orthorhombic BN (space group Fmm2) by DFT-LDA -> calculated Eg (direct) 4.389 eV [experiment: BN (hexagonal (h-BN), P63/mmc): smallest direct gap = 6.45 eV (film, doped, 300 K, photocurrent excitation spectroscopy)]
NaLiCl2 (space group P4/mmm), -4.5% biaxial strain in the (001) plane, other dimensions held by GW (G0W0@PBE) -> calculated Eg (direct) 8.611 eV
SiCN2H5BrCl2 (space group Pmm2) by HSE06@PBE -> calculated Eg (direct) 1.915 eV
CsRbTiF6 (space group P3m1) by DFT (PBE) -> calculated Eg (direct) 5.005 eV